DFT results

When Ca6As2S3 (C2/m) is calculated with r²SCAN+rVV10, the volume is 27.1 Å³/atom.
We ran r2SCAN meta-GGA on α-Ta3P and found that its volume is 16.2 Å³/atom. In the lab, it shows a volume of 16.15 Å³/atom (diffraction).